Simulation summary

crystal & symmetry & case & experiment & theory & remark & result \\
\hline
NbTaW & Imma, #74 & - & - & DFT-LDA & - & theoretical band-gap energy 0.00 eV \\
ZrNi$_2$Si$_2$ & I4/mmm, #139 & at 7.5 GPa & - & DFT (PBEsol) & - & theoretical band-gap energy 0.00 eV \\
MgV$_2$Ga$_4$ & I4/mmm, #139 & - & - & DFT (PBEsol) & - & electronic density of states near the Fermi level (within about 0.2 eV) 0.522 states/eV per atom; G$_{Hill}$ 53.43 GPa; VRH-averaged elastic modulus E 139.4 GPa; C$_{11}$ 154.3 GPa; C$_{12}$ 129.8 GPa; C$_{13}$ 69.54 GPa \\
perovskite KMgF$_3$ & - & - & volume = 12.70 Å³/atom (diffraction) & DFT-LDA & - & mean atomic volume 11.9 Å3/atom \\
ZrTi$_2$Te$_6$ & P-31m, #162 & - & - & HSE06+D3(BJ) & - & mean atomic volume 25.7 Å3/atom \\
GaScInN$_3$ & P2/m, #10 & - & - & DFT (r2SCAN) & - & mean atomic volume 11.2 Å3/atom \\
Ti$_3$Pt$_3$Ge$_2$Pb & I-4m2, #119 & - & - & DFT (r2SCAN) & - & formation enthalpy -0.85 eV atom⁻¹ \\
Pt$_2$GeO$_6$ & C2/m, #12 & - & - & TM & doubtful: it includes the strain energy of another functional's geometry & formation enthalpy -0.91 eV atom⁻¹ \\
Zr$_4$CN$_3$ & Pmmm, #47 & - & - & r²SCAN-L & - & mean atomic volume 12.3 Å3/atom \\
Sc$_3$C$_2$ & R-3m, #166 & - & - & PET-OMat-S (machine-learned potential) & without LO-TO splitting & highest optical phonon frequency at Γ 574 cm-1 \\
In$_5$N$_2$As$_3$ & I-4m2, #119 & - & - & DFT (PBEsol) & - & mean atomic volume 22.2 Å3/atom \\
ordered Ba$_{0.25}$Ca$_{0.75}$O & Pm-3m, #221 & - & - & DD-PBE0 & - & theoretical band-gap energy 4.80 eV \\
Cd$_5$SnS$_4$Se$_2$ & P-3m1, #164 & - & - & hybrid DFT (HSE06) & - & formation enthalpy -0.58 eV atom⁻¹ \\
CsRb$_2$KS$_2$ & P-4m2, #115 & +2.4% uniaxial strain along [100] & - & PET-OMat-S+D3(BJ) (machine-learned potential) & - & mean atomic volume 38.8 Å3/atom \\
Cu$_2$CaGeS$_4$ & I-42m, #121 & - & - & PBE0 & - & theoretical E$_g$ (direct) 3.249 eV \\
Hf2BC & Amm2 & - & - & rVV10 & - & formation enthalpy -0.41 eV atom⁻¹ \\